## MgZn5O6 [Cm, no. 8]
DFT (PBEsol) results
E_form: -1.83 eV/atom

## CrP [P63/mmc]
MACE-MPA-0 (machine-learned potential) results
E_form: -0.48 eV/atom
experiment: CrP (Pnma): formation enthalpy = -124 kJ/mol (give or take 0.044, at 298 K, by chemical transport)

## TiTaNbCo9 [P4mm, no. 99]
DFT (PBEsol) results
remark: doubtful: it includes the strain energy of another functional's geometry
E_form: -0.22 eV/atom

## BiSbS3, sheet
MACE-MPA-0 (machine-learned potential) results
E_form: -0.30 eV/atom

## W2Al2BC [Amm2, no. 38]
revPBE results
remark: doubtful: it includes the strain energy of another functional's geometry
E_form: 0.20 eV/atom

## CrNiTe2 [P-3m1, no. 164]
r2SCAN meta-GGA results
remark: doubtful: it includes the strain energy of another functional's geometry
E_form: -0.20 eV/atom

## PdNi3SiGe3 [Pm, no. 6]
DFT (PBEsol) results
E_form: -0.43 eV/atom

## YSc2AlN4 [Cm, no. 8]
DFT-LDA results
remark: doubtful: it includes the strain energy of another functional's geometry
E_form: -2.00 eV/atom

## ZrTi2SSe5 [P3m1]
DFT-LDA results
remark: doubtful: it includes the strain energy of another functional's geometry
E_form: -1.26 eV/atom

## Al3AsSb2 [P3m1, no. 156]
PET-OMAD-S (machine-learned potential) results
E_form: -0.19 eV/atom

## Pb2TiSnO6 [Fm-3m]
DFT (PBEsol) results
E_form: -1.94 eV/atom

## VS2 [Pa-3, no. 205]
DFT (PBEsol) results
E_form: -0.69 eV/atom